DFT results

ordered Ga0.2Al0.8P0.4As0.6 (I-4m2, No. 119) (uniaxially strained by -0.75% along [110]) was studied in r2SCAN meta-GGA, where its atomic volume equals 21.8 A^3/atom.
Within r2SCAN meta-GGA, InAg5Sr (I-4m2, No. 119) is found to have an atomic volume of 21.0 A^3/atom.
Within vdW-DF2, Zn2Cd3MgSe6 (P1, No. 1) is found to have an atomic volume of 29.1 A^3/atom.
Sn2Cu2Sr (C2/m, No. 12) was studied in BLYP, where its atomic volume equals 24.6 A^3/atom.
Within r2SCAN+SOC, ordered Mg0.5Cd0.5Ge2 (P2/m, No. 10) is found to have an atomic volume of 21.7 A^3/atom.
In the lab, PdHf2 (I4/mmm) shows a volume of 19.48 Å³/atom (diffraction). PdHf2 (I4/mmm, No. 139) was studied in PET-OMAD-S (machine-learned potential), where its atomic volume equals 18.9 A^3/atom.
Measurements on unstrained BaBr2 (Pnma) find a volume of 33.90 Å³/atom (diffraction). Within r2SCAN meta-GGA, hexagonal barium bromide (uniaxially strained by -3% along [1-100]) is found to have an atomic volume of 34.0 A^3/atom.
InLa2SbTe6 (Cm, No. 8) was studied in rVV10, where its atomic volume equals 37.6 A^3/atom.
In experiments on unstrained Sn2Ag2Ba (I4/mmm), the volume is 26.26 Å³/atom (diffraction). Sn2Ag2Ba (I4/mmm, No. 139) (biaxial ε_∥ = -1.5%, (100) plane) was studied in PET-OMAD-S (machine-learned potential), where its atomic volume equals 25.5 A^3/atom.
In the lab, MnSnO3 (R-3) shows a volume of 12.02 Å³/atom (diffraction). Within DFT (PBEsol), ilmenite-type manganese metastannate (R-3, No. 148) (remark: not the ground state) is found to have an atomic volume of 11.9 A^3/atom.
SnAlZr6 (P4/mmm, No. 123) was studied in BEEF-vdW, where its atomic volume equals 21.8 A^3/atom.
Within PET-OMat-S (machine-learned potential), CuNiBaSi (P63mc, No. 186) is found to have an atomic volume of 20.8 A^3/atom.
TiNiIn5 (P4/mmm) was studied in PET-OMat-S (machine-learned potential), where its atomic volume equals 21.0 A^3/atom.
RhMo4 (R-3m, No. 166) was studied in r2SCAN meta-GGA, where its atomic volume equals 15.3 A^3/atom.
Al7N2P5 (R3m, No. 160) was studied in r2SCAN+D4, where its atomic volume equals 17.3 A^3/atom.
Within MACE-MPA-0 (machine-learned potential), ordered Cd0.5Hg0.25Mg0.25S (Pmm2, No. 25) is found to have an atomic volume of 25.7 A^3/atom.
Within MACE-MPA-0 (machine-learned potential), Ta2Pt3 (Fmmm) is found to have an atomic volume of 16.3 A^3/atom.
Within DFT (PBEsol), Zn4SSe3 (R3m) is found to have an atomic volume of 21.5 A^3/atom.
Ga2AgLa (R-3m, No. 166) was studied in HSE12s, where its atomic volume equals 22.9 A^3/atom.
Within SG4, ordered HgSn0.5Ge0.5P2 (I-4, No. 82) is found to have an atomic volume of 23.4 A^3/atom.
Within r2SCAN meta-GGA, Zn2HgS3 (R3m, No. 160) is found to have an atomic volume of 21.6 A^3/atom.
RhAgCs2Cl6 (P-3m1, No. 164) (biaxial ε_∥ = -2%, (10-10) plane) was studied in r2SCAN meta-GGA, where its atomic volume equals 28.6 A^3/atom.
Within r2SCAN+SOC, AlCuPt (Ama2, No. 40) is found to have an atomic volume of 13.5 A^3/atom.
Within DFT (PBEsol), SrAu2GeS2Se2 (C2) is found to have an atomic volume of 24.9 A^3/atom.
Y3SrSi4 (Cm, No. 8) was studied in DFT (PBEsol), where its atomic volume equals 22.2 A^3/atom.
Ta5V (P4/mmm) (+1.5% uniaxial strain along [110]) was studied in r2SCAN+D3(BJ)-ATM, where its atomic volume equals 17.2 A^3/atom.
Ga4S4TeSe (Imm2) was studied in r2SCAN meta-GGA, where its atomic volume equals 25.5 A^3/atom.
Measurements on FeBaO3 (R3m) find a volume of 13.08 Å³/atom (293 K, diffraction). cubic FeBaO3 was studied in r2SCAN meta-GGA, where its atomic volume equals 12.2 A^3/atom.
Measurements on SiBr4 (P21/c) find a volume of 33.91 Å³/atom (147 K, diffraction). Within HSE06+D3, silicon tetrabromide (I-43m, No. 217) is found to have an atomic volume of 44.2 A^3/atom.
Cd4S3Se (I4/mmm) (-1% uniaxial strain along [100]) was studied in HISS, where its atomic volume equals 20.6 A^3/atom.
Within HSE06 hybrid DFT, Zn3Pt2Sc (Cmmm, No. 65) is found to have an atomic volume of 16.3 A^3/atom.
Within vdW-DF-C09, Pt5CdP (P4/mmm, No. 123) is found to have an atomic volume of 15.6 A^3/atom.